Compound, Symmetry, System, Method, Remark, Result, expt.
FeLaSi3, I4mm, "(100) surface, 4.1 Å film", r2SCAN, -, density of states N(E) averaged over approximately EF ± 0.2 eV 0.376 states/eV per atom; spin polarisation of the electronic states near the Fermi level -37.42 %; maximum local spin moment 2.707 μB, -
Au3Cu, -, "film, in (0001) orientation,, about 12 Å thick ({0001} on the underlying hexagonal axes), with Ag for the outermost Au", PBEsol, doubtful, density of states N(E) averaged over approximately EF ± 0.2 eV 0.505 states/eV per atom, -
BiTeSe4, P-1, -, r²SCAN+D3(BJ), without LO-TO splitting, maximum zone-center phonon frequency (no LO-TO splitting) 217 cm⁻¹, -
As2CaY2, P4/mbm, "(100) surface, 11.6 Å film", PET-OMAD-S (machine-learned potential), -, surface energy γ 1.25 J/m^2, -
BaAl2S4 (barium thioaluminate), I422, "(100) surface, 15.3 Å film", HSEsol+SOC, doubtful: it includes the strain energy of another functional's geometry, surface energy γ 0.26 J/m^2, -
cubic perovskite strontium ferrate(IV), -, "Rh replacing Fe, 25% Rh", PBEsol, -, density of states N(E) averaged over approximately EF ± 0.4 eV 0.375 states/eV per atom; spin polarisation of the electronic states near the Fermi level 16.34 %; M_tot per cell 11.13 μB; maximum local spin moment 2.614 μB, -
ZnGa2S4 (zinc thiogallate), P-42m, "Ag replacing Zn, 1 in 4", WC, "doubtful: the moment doesn't fit the electron count, so bands are partly filled on this k-mesh", M_tot per cell 0.525 μB; maximum local spin moment 0.074 μB, -
Rb2PdO2, Cmc21, "(010) surface, 16.8 Å film", r2SCAN, -, electron affinity (EA) 1.25 eV, -
O4SbTa, Pnna, "Mo replacing Ta, 1 in 8", HSE06, doubtful, calculated max. energy gap near EF 2.026 eV, "undoped O4SbTa (Pna21): band gap 3.7 eV (powder, diffuse reflectance)"
TiCoGe, P63mc, "(10-10) surface, 3.4 Å film", r2SCAN, -, density of states N(E) averaged over approximately EF ± 0.2 eV 0.898 states/eV per atom; spin polarisation of the electronic states near the Fermi level -35.66 %; maximum local spin moment 1.853 μB, -
PdPt3Te8, C2/m, -, HSE06, -, density of states N(E) averaged over approximately EF ± 0.4 eV 0.304 states/eV per atom, -
CaAuAs, -, "(11-20) film, about 11 Å thick (on the ordered crystal's own axes)", PBEsol, -, calculated Eg 0.00 eV, -
Bi2HgSn, R-3m, -, PET-OMat-S (machine-learned potential), doubtful: it relaxed to a cell whose proportions differ from the given one's by over 8%, bulk modulus K 38 GPa, -
AgNi12Sn3, P4/mmm, -, MACE-MPA-0 (machine-learned potential), -, VRH shear modulus G 77.57 GPa; Young's modulus E in the Hill approximation 201.5 GPa; elastic tensor component C11 237.3 GPa; elastic tensor component C12 132.8 GPa; elastic tensor component C13 131.8 GPa; elastic tensor component C33 233.9 GPa, -
CdMgSSe, Cm, "neutral native Cd interstitial, 36-atom cell, from the pure elements", PBEsol, -, formation enthalpy 2.53 eV, -
Nb8Ir, I4/mmm, "(100) surface, 14.5 Å film", r²SCAN+SOC, -, surface energy γ 2.89 J/m^2, -
InPd8Sn2, Immm, "neutral Pd-on-Sn antisite defect, 33-atom cell", rev-vdW-DF2, -, density of states N(E) averaged over approximately EF ± 0.4 eV 0.478 states/eV per atom, -
FeAsO4 (ferric arsenate), C2, "neutral vacancy on the Fe sublattice, 24-atom cell", DD-RSH-CAM, doubtful, calculated max. energy gap near EF 3.744 eV, -
Co3Mn4Ni, P4/mmm, "neutral Ni-on-Mn antisite defect (next to 4 Co and 4 Ni), 32-atom cell, from the pure elements", MACE-MPA-0 (machine-learned potential), -, formation enthalpy 0.63 eV, -
S2Se2VW, P1, "As replacing S (site 4 of 4), 1 in 8", SevenNet-l3i5 (machine-learned potential), doubtful: it includes the strain energy of another functional's geometry, substitutional energy 1.23 eV, -
BaCl4Pb, P4/mmm, -, PBEsol, -, conduction-band effective mass 0.43 mₑ, -
Ni10Ag2ZnSb3, P4mm, middle pair, BEEF-vdW, doubtful: it includes the strain energy of another functional's geometry, pair interaction energy E_int (negative values indicate attraction) -0.918 eV, -
Ga2HgSe3Te, P1, "In replacing Hg, 1 in 5", PBEsol, -, substitutional energy 0.27 eV, -
Co3Fe2Pt5, P4/mmm, "Ir replacing Pt (site 1 of 3), 20% Ir", MS-B86bl, -, density of states N(E) averaged over approximately EF ± 0.4 eV 0.801 states/eV per atom; spin polarisation of the electronic states near the Fermi level -26.99 %; M_tot per cell 14.24 μB; maximum local spin moment 3.120 μB, -